Simulation summary

## La2ScTiO6 (I4/m)
r2SCAN meta-GGA results
cell volume per atom: 13 Å3/atom

## MnCo3 (R-3m)
DFT (PBE) results
electronic DOS in a window of about ±0.4 eV centered on the Fermi energy: 1.257 states/eV per atom
DOS spin polarization near EF: -32.85 %
maximum site-projected spin moment: 2.636 μB
measured: Co0.75Mn0.25 (alloy, Fm-3m): ordered moment 0.6 μB (for Co, average moment)